rock salt magnesium telluride; HSE06 hybrid DFT; theoretical minimum direct energy gap 3.04 eV; bandgap calculated with spin–orbit coupling (SOC) 0.77 eV [experimental value: MgTe (phase not stated): band gap 3.49 eV; MgTe (zincblende, F-43m): band gap 3.4 eV (direct, low temperature)]
Ag<sub>5</sub>Sr in P6/mmm, (21-31) surface; r2SCAN meta-GGA; surface energy per unit area 0.87 J m-2
Y3TaO7 in C2221; HSE06 hybrid DFT; theoretical minimum direct energy gap 5.43 eV; bandgap calculated with spin–orbit coupling (SOC) 5.13 eV
NiCo2S4 in Fd-3m; r2SCAN meta-GGA; enthalpy of formation -0.54 eV/atom
In<sub>4</sub>CdCu in P4/mcc; r2SCAN+rVV10; incompressibility 60 GPa
magnesium heptaboride in Imma; HISS; theoretical E<sub>g</sub> (HISS) 2.45 eV; theoretical smallest vertical gap relative to the band gap E<sub>g</sub>, both from HISS 0.29 eV [experimental value: band gap 1.9 eV (single crystal, UV-vis spectroscopy)]
AgPd<sub>2</sub> in I4/mmm, (105) surface; r2SCAN meta-GGA; surface energy per unit area 1.47 J m-2
Rh<sub>2</sub>Th<sub>5</sub> in C2/c, (11-1) surface; r2SCAN meta-GGA; vacuum work function 3.23 eV
Fe<sub>2</sub>Ba<sub>3</sub>O<sub>6</sub> in I4/mmm, transition: Néel; HSE06 fit to orders; mean-field Néel temperature T_N from HSE06 energy mapping 577 K; HSE06 Weiss constant from a fit to ordered spin states -648 K; spin-wave bandwidth (HSE06, total-energy mapping) 60 meV; spin-wave velocity (HSE06, total-energy mapping) 25.5 km s⁻¹
Cs<sub>16</sub>SF<sub>15</sub> in Fm-3m; r2SCAN meta-GGA; mean atomic volume 25.1 Å³/atom
HgMg<sub>2</sub>Se<sub>3</sub> in Cc, (010) surface; r2SCAN meta-GGA; surface energy per unit area 0.37 J m-2
ordered In<sub>2</sub>Se<sub>0.5</sub>S<sub>2.5</sub> in Pmmn; HSE06 hybrid DFT; theoretical minimum direct energy gap 1.26 eV